Computed values

uraninite (UO2)
functional: BEEF-vdW
isotropic shear modulus: 78.7 GPa
polycrystalline Young's modulus E: 206 GPa
Poisson's ratio of a randomly oriented polycrystal: 0.309
C11: 344 GPa
C12: 97.1 GPa
C13: 97.1 GPa
lab value: shear modulus = 87 GPa (cubic, polycrystal, 293 K), Young's modulus = 200 GPa, Poisson's ratio = 0.302 (cubic), C11 = 396 GPa (cubic, single crystal, 298 K), C12 = 121 GPa (fluorite, single crystal)

KNbO3 (Pm-3m)
functional: rVV10
isotropic shear modulus: 113 GPa
polycrystalline Young's modulus E: 279 GPa
Poisson's ratio of a randomly oriented polycrystal: 0.237
C11: 383 GPa
C12: 73.9 GPa
C13: 73.9 GPa
lab value: C11 = 255 GPa (cubic perovskite), C12 = 80 GPa (cubic perovskite)

GaN
functional: AM05
isotropic shear modulus: 108 GPa
polycrystalline Young's modulus E: 272 GPa
Poisson's ratio of a randomly oriented polycrystal: 0.256
C11: 344 GPa
C12: 125 GPa
C13: 89.9 GPa
lab value: shear modulus = 120 GPa (isotropic average), Young's modulus = 308 GPa (single crystal), Poisson's ratio = 0.183 (298 K), C11 = 390 GPa (298 K), C12 = 145 GPa (wurtzite, single crystal, bulk), C13 = 106 GPa (wurtzite)

kagome CsTi3Bi5
functional: rVV10
isotropic shear modulus: 16.3 GPa
polycrystalline Young's modulus E: 41.4 GPa
Poisson's ratio of a randomly oriented polycrystal: 0.274
C11: 82.0 GPa
C12: 35.7 GPa
C13: 16.0 GPa

O'3-NaNiO2 (C2/m, #12)
functional: r²SCAN+rVV10
isotropic shear modulus: 83.4 GPa
polycrystalline Young's modulus E: 208 GPa
Poisson's ratio of a randomly oriented polycrystal: 0.247
C11: 230 GPa
C12: 87.8 GPa
C13: 68.2 GPa

L12 FeNi3 (Pm-3m, #221)
functional: r²SCANh
isotropic shear modulus: 103 GPa
polycrystalline Young's modulus E: 264 GPa
Poisson's ratio of a randomly oriented polycrystal: 0.276
C11: 280 GPa
C12: 154 GPa
C13: 154 GPa
lab value: C11 = 246 GPa (298 K), C12 = 153.8 GPa (rectangular parallelepiped resonance)

α-Mg3Bi2 (P-3m1, #164)
functional: PBE0
isotropic shear modulus: 15.6 GPa
polycrystalline Young's modulus E: 41.7 GPa
Poisson's ratio of a randomly oriented polycrystal: 0.332
C11: 69.3 GPa
C12: 35.6 GPa
C13: 21.3 GPa
lab value: shear modulus = 13.4 GPa (resonant ultrasound spectroscopy), Young's modulus = 36 GPa (by resonant ultrasound spectroscopy)

BaB6 (Pm-3m, #221)
functional: SCAN
isotropic shear modulus: 141 GPa
polycrystalline Young's modulus E: 325 GPa
Poisson's ratio of a randomly oriented polycrystal: 0.148
C11: 406 GPa
C12: 27.6 GPa
C13: 27.6 GPa
lab value: Young's modulus = 385.4 GPa (293 K)